Computed values

| compound | space group | case | theory | remark | calculated band gap [eV] | measured |
|---|---|---|---|---|---|---|
| HfZrTi2Si8 | C222 | +3.6% shear strain between [100] and [001] | PBE | - | 0.00 | - |
| ordered InSb$_{0.25}$As$_{0.5}$P$_{0.25}$ | P-42m | - | r²SCAN | doubtful: so small a gap may close between the k-points | 0.04 | - |
| CdZnSe2 | P3m1 | on the lattice of CdZnS2 | HSE06@PBE | - | 1.92 | unstrained CdZnSe2 (alloy, F-43m): band gap 2.1 eV (experimental value quoted from Adachi's 2009 compilation) |
| ceria (CeO$_2$) | Fm-3m | +1% biaxial strain parallel to (111) | LAK | - | 2.12 | unstrained CeO2 (Fm-3m): band gap 3.2 eV (approximate value) |
| NaAu$_3$S$_2$ | C2/m | pressurized to 1.5 GPa | r²SCAN | - | 1.18 | - |
| K$_4$HgCS | R3m | - | WC | - | 0.26 | - |
| AlIn3P4 | P-43m | - | PBE | - | 1.07 | AlIn3P4 (alloy, P63mc): band gap 2.05 eV (nanostructure, 300 K, cathodoluminescence) |
| ordered MoS$_{0.75}$Se$_{0.75}$Te$_{0.5}$ | P3m1 | +0.8% biaxial strain parallel to (0001) | PBEsol | doubtful: the gap is so narrow that the bands may be crossed or inverted | 0.14 | - |
| BiSbSe$_2$Te | R3m | +1.5% (0001) biaxial strain, out-of-plane dimension fixed | HSE06 | - | 0.71 | unstrained BiSbSe2Te (phase not stated): band gap 0.3 eV (single crystal, approximate, bulk gap of topological insulator) |
| ZrVN$_2$ | R-3m | pressurized to 6 GPa | r²SCAN | - | 0.00 | - |
| ordered ZnS$_{0.75}$Se$_{0.25}$ | P3m1 | - | PBE+D2 | - | 1.70 | - |
| GeY2Sb2Te7 | P3m1 | +3% biaxial strain in the (0001) plane | LDA | - | 0.37 | - |
| HfSiO$_4$ | Imm2 | using the GeSiO$_4$ cell parameters | HSEsol | - | 6.00 | unstrained HfSiO4 (amorphous): band gap 6.0 eV |
| ordered Sn$_{0.25}$Ge$_{0.75}$Se | Pm | - | HSE06@PBE | - | 1.07 | - |
| ordered Hf$_{0.25}$Ti$_{0.75}$Se$_2$ | I-42m | - | PBE | - | 0.00 | - |
| TiRuO4 | P21/c | - | r²SCAN | - | 0.00 | - |
| orthorhombic perovskite KNbO$_3$ | - | - | PBE0 | - | 4.03 | - |
| PbTe | P6$_3$/mmc | - | HSEsol | - | 1.48 | PbTe (phase not stated): band gap 0.32 eV (300 K, conduction band minimum at L) |
| Al$_2$GaAs$_3$ | I-4m2 | +1% biaxial strain parallel to (110) | LDA | - | 1.16 | - |
| PbSi$_3$C$_3$Sn | P3m1 | -0.8% biaxial strain parallel to (0001) | optB88-vdW | - | 0.00 | - |
| CuFeSeTe | R3m | - | WC | - | 0.00 | - |
| HfPtSe$_4$ | P2/m | +3% biaxial strain parallel to (100) | WC | - | 0.00 | - |
| BaH$_2$GeO$_4$ | I-42d | using the SrH$_2$GeO$_4$ cell parameters | HSE06@PBE | - | 6.61 | - |
| Fe$_3$Mn$_6$GeSi$_2$ | P-3m1 | -1.5% biaxial strain parallel to (0001) | LAK | - | 0.00 | - |